When EuCd2Sb2 (P-3m1) is measured, the saturation moment per atom is 1.4 μB (trigonal, single crystal, in a saturating field, 2 K, isothermal magnetisation). Calculations on EuCd2Sb2 in P-3m1 with RPBE yield a net magnetic moment μ of 1.40 μB per atom.
In experiments on InSb (F-43m), the shear modulus is 22.1 GPa (isotropic average of measured elastic constants), the Young's modulus is 61.9 GPa (zincblende, isotropic polycrystal average), the C11 is 67.2 GPa (zincblende, 298 K), the C12 is 36.7 GPa (zincblende, 298 K), the C44 is 30.2 GPa (cubic, single crystal, 298 K) and the Poisson's ratio is 0.298 (isotropic average of measured elastic constants). Calculations on indium(III) antimonide (InSb) with PBE (remark: doubtful) yield a polycrystalline shear modulus in the Voigt-Reuss-Hill approximation of 18.60 GPa, an E_Hill of 47.74 GPa, an elastic tensor component C11 of 53.32 GPa, an elastic tensor component C12 of 28.34 GPa, an elastic tensor component C44 of 24.30 GPa and a Poisson's ratio from the Hill-averaged bulk and shear moduli of 0.283.
With PBEsol, we obtain for Au2CuPdIn3Sn in Pm (periodic 2/2 multilayer) a N(E) within ~0.4 eV of EF of 0.356 states/eV per atom.
Calculations on FeSeS in P21212 (2 + 2 superlattice) with PET-OMat-S+D3(BJ) (machine-learned potential) yield a mean atomic volume of 14.7 Å3/atom.
Calculations on InBAl2Sb2AsP in Pmm2 (periodic 1/1 multilayer) with PBEsol yield a mean atomic volume of 23.7 Å3/atom.
Calculations on a sheet of MoTe2 (two layers, turned 180°, Te over Mo) with PBE+D3(BJ) yield a lattice constant a of 3.498 Å, an avg. NN distance rNN of 2.718 Å, a thickness d from the bottommost to the topmost atom of 10.49 Å and an interlayer separation d (center to center) of 6.855 Å.
With LDA, we obtain for PbCdSeS in R3m a directional harmonic mean hole mass ⟨1/mh*⟩⁻¹ of 0.414 m0.
Calculations on FeCoNi in I4mm with LDA (remark: doubtful: it includes the strain energy of another functional's geometry) yield a heat of formation of 0.02 eV/atom.
As measured, CsCl (Fm-3m) has a volume of 43.24 Å³/atom (diffraction). Calculations on rock salt cesium chloride in Fm-3m with PBEsol yield a mean atomic volume of 41.1 Å3/atom.
With PBE, we obtain for Ti2CuRuNi2Al2 in P4mm (periodic 2/2 multilayer) a crystal density of 6.606 g/cc, an avg. NN distance rNN of 2.577 Å, a lattice constant a of 3.043 Å, a lattice parameter c of 23.44 Å, a mean bond length at the Ru site for 14-fold coordination of 2.776 Å and a mean bond length at the Cu site for 14-fold coordination of 2.797 Å.
Calculations on a nanosheet of ordered In0.5Ga0.5S (bilayer, parallel stacking, S over In) with r²SCAN+D3(BJ) (remark: doubtful) yield an electron affinity of 4.83 eV.
With PBE, we obtain for a nanosheet of tungsten telluride (WTe2) (untwisted bilayer, Te facing a hollow of the other layer) (remark: doubtful) an electron affinity of 3.57 eV.
With MACE-MPA-0 (machine-learned potential), we obtain for BaSrZr2O6 in Pmma (periodic 2/2 multilayer) a mean atomic volume of 15.1 Å3/atom.
With PBEsol, we obtain for DyLuIr6B4 in P6/mmm (periodic 1/1 multilayer) (remark: doubtful: differences from other cells or methods may come from unequal k-meshes, smearings or other settings) a crystal density of 16.18 g/cc, an avg. NN distance rNN of 2.353 Å, a lattice parameter c of 6.249 Å, a mean bond length at the Dy site for 20-fold coordination of 3.119 Å and a mean bond length at the Lu site for 20-fold coordination of 3.114 Å.
Calculations on Fe4CoNiPt2 in Pmmm (periodic 1/1 multilayer) with PBEsol yield a maximum local spin moment of 2.710 μB.
Calculations on a nanosheet of tungsten disulphide (WS2) (2L, θ = 180°, S-over-hollow registry) with PBE+D3(BJ) yield a bilayer E_bind per unit area of 0.490 J/m^2.